First-principles data

SrBiPO₆ (P312) | revTPSS | calculated band gap 1.70 eV
Cu₃S₂Se (R3m) | r²SCAN | density of states within about 0.2 eV of the Fermi level 0.781 states/eV per atom | shear modulus (Hill average) 17.30 GPa | Young's modulus (Hill average) 48.62 GPa | elastic constant C11 101.5 GPa | elastic constant C12 74.63 GPa | elastic constant C13 70.73 GPa
NiAs-type MoN (P63/mmc) | r²SCAN | volume 10.0 Å³/atom [lab value: MoN (P63mc): volume = 10.01 Å³/atom (diffraction)]
Hf₄SnBN₄ (I4/m) | SCAN+rVV10 | formation energy -1.23 eV/atom